Computed values

GGA-PBEsol predicts that NbZrW2C4 in Imma (Imma order with 62% unlike pairs) has a mean atomic volume of 11 Å³ per atom. GGA-PBEsol predicts that Mn2AgSnSe4 in I-42m, No. 121 has a mean atomic volume of 25 Å³ per atom. r2SCAN+rVV10 gives SrPtS2O in Cmcm, No. 63 a mean atomic volume of 19 Å³ per atom. GGA-PBEsol predicts that LaPtGeSi in Cmcm has a mean atomic volume of 20 Å³ per atom. GGA-PBEsol predicts that Nb4O5 in I4/m, No. 87 has a mean atomic volume of 11 Å³ per atom. Measurements on Nb4O5 (P42/nmc) find a volume of 11.83 Å³/atom (diffraction). BEEF-vdW predicts that neptunyl difluoride (NpO2F2) in R-3m, No. 166 has a mean atomic volume of 17 Å³ per atom. r²SCAN gives Cd3HgS4 in Pm-3m a mean atomic volume of 20 Å³ per atom. BEEF-vdW predicts that Al4Sb3Se in Cmmm, No. 65 has a mean atomic volume of 23 Å³ per atom.